monoclinic Cr8Fe3S16 (No. 12); DFT-r2SCAN; mean atomic volume 17 Å3/atom
Ag3I2Br (P-3m1); r2SCAN+rVV10; mean atomic volume 26 Å3/atom
Ge (F-43m); DFT-r2SCAN; mean atomic volume 24 Å3/atom [observed: Ge (Fd-3m): volume = 22.64 Å³/atom (298 K, diffraction)]
tetragonal SrTl2P4O12 (No. 82); DFT-r2SCAN; mean atomic volume 16 Å3/atom
monoclinic ThCa2I6 (No. 11); r2SCAN+rVV10; mean atomic volume 39 Å3/atom
orthorhombic Pb2Zr5YSe (No. 38), non-spin-polarized; DFT-r2SCAN; mean atomic volume 23 Å3/atom
β-V2O5P (No. 141); r2SCAN+rVV10; mean atomic volume 11 Å3/atom
hexagonal Os3ScY2 (No. 194), non-spin-polarized; DFT-r2SCAN; mean atomic volume 19 Å3/atom
orthorhombic SnCr2S4 (No. 74); DFT-r2SCAN; mean atomic volume 20 Å3/atom
monoclinic V3Sc2Si4 (No. 14); DFT-PBE; mean atomic volume 15 Å3/atom
hexagonal NbCsBr3 (No. 187); r2SCAN+rVV10; mean atomic volume 31 Å3/atom
Mn4CrS5 (Cmc21); r2SCAN+rVV10; mean atomic volume 21 Å3/atom
BaCuF4 (Cmc21); DFT-r2SCAN; mean atomic volume 14 Å3/atom [observed: volume = 14.46 Å³/atom (diffraction)]
MgFe3O5 (Cmcm); r2SCAN+U; mean atomic volume 10 Å3/atom
tetragonal FeMn (No. 123); DFT-r2SCAN; mean atomic volume 13 Å3/atom
Hf3Ir5Cu (P-62m); DFT-r2SCAN; mean atomic volume 16 Å3/atom